Computed values

When linzhiite (FeSi2) (-2% uniaxial strain parallel to [001]) is calculated with DFT (LDA), the mean density of states in a window of roughly ±0.2 eV centred on EF is 0.368 states/eV per atom, the mean Fermi speed is 2.274 10⁵ m/s, the elastic strain energy is 6.779 meV per atom and the σ (uniaxial, tension positive) is -9.500 GPa.
We ran DFT-PBEsol on ordered W0.5Mo0.5Ru (space group P4/mmm, #123) and found that its mean density of states in a window of roughly ±0.2 eV centred on EF is 1.012 states/eV per atom, its mean Fermi speed is 5.254 10⁵ m/s, its G_VRH is 131.1 GPa, its Hill-averaged Young's modulus is 345.6 GPa, its second-order elastic constant C11 is 540.8 GPa and its second-order elastic constant C12 is 140.3 GPa.
We ran optB88-vdW on CGe2Si5 (space group Pmm2, #25) and found that its mean density of states in a window of roughly ±0.2 eV centred on EF is 0.045 states/eV per atom.
We ran rev-vdW-DF2 on Ti2ZnGa3 (space group R-3m, #166) and found that its mean density of states in a window of roughly ±0.2 eV centred on EF is 0.630 states/eV per atom.
When Pt4AuCuSn2 (space group Amm2, #38) is calculated with r²SCAN+rVV10, the mean density of states in a window of roughly ±0.2 eV centred on EF is 0.335 states/eV per atom.
We ran vdW-DF-cx on body-centered cubic Mo (under biaxial strain of +0.8% in the (110) plane) and found that its mean density of states in a window of roughly ±0.2 eV centred on EF is 0.637 states/eV per atom, its mean Fermi speed is 7.815 10⁵ m/s, its Drude ħω_p (rms average over x, y and z) is 8.707 eV, its direction-averaged resistivity scaling figure of merit (ρ0λ) is 5.956 10⁻¹⁶ Ω m², its elastic strain energy is 2.780 meV per atom and its average in-plane stress (σxx + σyy)/2 (tensile > 0) is 3.677 GPa. When Mo (Im-3m) is measured, the product of resistivity and mean free path is 7.7 10⁻¹⁶ Ω m² (film, 295 K, by Fuchs' model, Fuchs-Sondheimer fit of resistivity against thickness). When unstrained Mo (Im-3m) is measured, the plasma energy is 7.2 eV (295 K, Drude fit).
When Hf3TaC2N2 (space group Cmmm, #65) (in the unit cell of Hf3ZrC2N2) is calculated with mBEEF, the mean density of states in a window of roughly ±0.2 eV centred on EF is 0.282 states/eV per atom.
When Cd2Al (space group Cmmm, #65) (in the unit cell of Zn2Al) is calculated with SG4, the mean density of states in a window of roughly ±0.2 eV centred on EF is 0.283 states/eV per atom.
When GeV2C2Sn (space group P3m1, #156) (in the unit cell of GeSi2C2Sn) is calculated with r²SCAN-L, the mean density of states in a window of roughly ±0.2 eV centred on EF is 0.757 states/eV per atom.
We ran WC on TiCu2Ga (space group Fm-3m, #225) and found that its mean density of states in a window of roughly ±0.2 eV centred on EF is 0.417 states/eV per atom and its mean Fermi speed is 5.003 10⁵ m/s.
When MoRh2 (space group Cmcm) is calculated with WC, the mean density of states in a window of roughly ±0.2 eV centred on EF is 0.884 states/eV per atom.
When ScZrRuPt (space group F-43m, #216) (under biaxial strain of +2% in the (001) plane) is calculated with BLYP, the mean density of states in a window of roughly ±0.2 eV centred on EF is 0.690 states/eV per atom, the mean Fermi speed is 4.537 10⁵ m/s and the average in-plane stress (σxx + σyy)/2 (tensile > 0) is 1.448 GPa.
When MoAl2 (space group P2/m, #10) is calculated with DFT-PBEsol, the mean density of states in a window of roughly ±0.2 eV centred on EF is 0.697 states/eV per atom, the Drude ħω_p (rms average over x, y and z) is 4.583 eV and the direction-averaged resistivity scaling figure of merit (ρ0λ) is 10.76 10⁻¹⁶ Ω m².
We ran LDA+SOC on VPd2Zn (space group P4/mmm, #123) and found that its mean density of states in a window of roughly ±0.2 eV centred on EF is 0.621 states/eV per atom and its mean Fermi speed is 4.103 10⁵ m/s.
When ZrTiRu (space group I4mm, #107) is calculated with SOGGA, the mean density of states in a window of roughly ±0.2 eV centred on EF is 0.915 states/eV per atom and the mean Fermi speed is 3.084 10⁵ m/s.
When TiPtCu (space group P4/nmm) is calculated with DFT-PBEsol, the mean density of states in a window of roughly ±0.2 eV centred on EF is 0.412 states/eV per atom, the Drude ħω_p (rms average over x, y and z) is 4.066 eV, the in-plane Drude plasma frequency is 4.447 eV, the intraband plasma frequency ωp (E ∥ c) is 3.168 eV, the direction-averaged resistivity scaling figure of merit (ρ0λ) is 14.77 10⁻¹⁶ Ω m² and the resistivity–mean free path product in the basal plane is 12.64 10⁻¹⁶ Ω m².
When MnPd2Ga (space group Fm-3m) is calculated with DFT (r2SCAN), the mean density of states in a window of roughly ±0.2 eV centred on EF is 0.425 states/eV per atom, the mean Fermi speed is 7.754 10⁵ m/s, the spin polarisation near the Fermi level is -17.92 % and the largest atomic spin magnetic moment is 4.186 μB.
We ran LDA (VWN) on Sc3C2 (space group R-3m, #166) and found that its mean density of states in a window of roughly ±0.2 eV centred on EF is 0.368 states/eV per atom.
When ZrTe (space group P-6m2) (+0.75% uniaxial strain along [11-20]) is calculated with hybrid DFT (HSE06), the mean density of states in a window of roughly ±0.2 eV centred on EF is 0.096 states/eV per atom, the elastic strain energy is 0.422 meV per atom and the σ (uniaxial, tension positive) is 0.750 GPa.
When NbVTa2 (space group Fm-3m, #225) is calculated with OFR2, the mean density of states in a window of roughly ±0.2 eV centred on EF is 1.562 states/eV per atom and the mean Fermi speed is 4.536 10⁵ m/s.
When ordered NiIn0.25Al0.75 (space group P4/mmm, #123) is calculated with TPSS, the mean density of states in a window of roughly ±0.2 eV centred on EF is 0.416 states/eV per atom.
We ran DFT (r2SCAN) on PtAu5 (space group Cmmm, #65) and found that its mean density of states in a window of roughly ±0.2 eV centred on EF is 0.289 states/eV per atom.
We ran DFT (r2SCAN) on LaCoZnGa2 (space group I-4m2, #119) and found that its mean density of states in a window of roughly ±0.2 eV centred on EF is 0.470 states/eV per atom, its spin polarisation near the Fermi level is -1.93 % and its largest atomic spin magnetic moment is 1.786 μB.
When AuCu (space group R-3m) is calculated with WC, the mean density of states in a window of roughly ±0.2 eV centred on EF is 0.298 states/eV per atom, the mean Fermi speed is 11.45 10⁵ m/s, the Drude ħω_p (rms average over x, y and z) is 8.585 eV, the in-plane Drude plasma frequency is 8.650 eV, the intraband plasma frequency ωp (E ∥ c) is 8.453 eV and the direction-averaged resistivity scaling figure of merit (ρ0λ) is 8.018 10⁻¹⁶ Ω m².
We ran vdW-DF3-opt2 on YAuAg (space group Cmcm, #63) and found that its mean density of states in a window of roughly ±0.2 eV centred on EF is 0.624 states/eV per atom.
We ran optPBE-vdW on HfZr2Al (space group P4/mmm, #123) and found that its mean density of states in a window of roughly ±0.2 eV centred on EF is 0.768 states/eV per atom.
When ZrGe (space group Fm-3m) is calculated with HISS+SOC, the mean density of states in a window of roughly ±0.2 eV centred on EF is 0.172 states/eV per atom and the mean Fermi speed is 5.888 10⁵ m/s.
We ran hybrid DFT (HSE06) on CaMgAu2 (space group P4/mmm) (+3.6% shear strain between [100] and [001]) and found that its mean density of states in a window of roughly ±0.2 eV centred on EF is 0.352 states/eV per atom, its mean Fermi speed is 8.815 10⁵ m/s, its elastic strain energy is 2.116 meV per atom and its shear stress is 0.921 GPa.
We ran mBEEF on Ca2Cu2SiGe (space group P-6m2, #187) (remark: doubtful: it relaxed to a cell whose proportions differ from the given one's by over 8%) and found that its mean density of states in a window of roughly ±0.2 eV centred on EF is 0.665 states/eV per atom.
We ran DFT (r2SCAN) on MgZr3N (space group Pmmm) (at 12 GPa) and found that its mean density of states in a window of roughly ±0.2 eV centred on EF is 0.548 states/eV per atom.
We ran DFT (r2SCAN) on CaAl2Si2 (space group P63/mmc, #194) and found that its mean density of states in a window of roughly ±0.2 eV centred on EF is 0.145 states/eV per atom.
We ran GAM on HfSnS2Se2 (space group Cm, #8) (-4.5% uniaxial strain parallel to [001]) and found that its mean density of states in a window of roughly ±0.2 eV centred on EF is 0.078 states/eV per atom.